Computed values

Crystal, Symmetry, Functional, Remark, Formation energy [eV per atom], expt.
BaKB5O9, #14, optB88-vdW, -, -2.75, -
monoclinic B2S3, #14, HSEsol, -, -0.45, "formation enthalpy = -252.3 kJ/mol (monoclinic, 298 K)"
X2-Y2SiO5, C2/c, DFT (PBE), -, -3.37, formation enthalpy = -3.716 eV/atom (high-temperature drop solution calorimetry)
AlB2-type ZrB2, P6/mmm, rVV10, -, -0.94, "formation enthalpy = -323 kJ/mol, or -1.116 eV/atom (298 K, oxygen bomb calorimetry)"
NaB15, #74, vdW-DF-cx, -, -0.06, -
CdCs2Ge3Se8, #19, BLYP, it relaxed far from the starting structure, -0.66, -
MoNa2O4, #227, RPBE, -, -1.99, formation enthalpy = -1466 kJ/mol (298 K)
InSb2Se4Br, #12, AM05, -, -0.41, -
VLaI5O16, #14, BLYP, -, -0.90, -
beta-UO3, P21, revTPSS, -, -2.86, formation enthalpy = -1220 kJ/mol (β)
Sn4Ni3, #12, HSE06+D3, -, -0.39, formation enthalpy = -177.3 kJ/mol
CuLa3O2S3, #62, HSE06+D3, -, -2.70, -
Heusler SnMnNi2, -, "r2SCAN+rVV10, corrected for spin-orbit coupling", -, -0.26, "formation enthalpy = -119 kJ/mol, or -0.308 eV per atom (give or take 0.03, by high-temperature direct reaction calorimetry)"
β-MnB, -, DFT (r2SCAN), -, -0.46, "formation enthalpy = -75.3 kJ/mol (orthorhombic, 298.15 K)"
In3Gd, #221, DFT (PBEsol), -, -0.50, -
CeRh3, Pm-3m, DFT (LDA), -, -0.58, -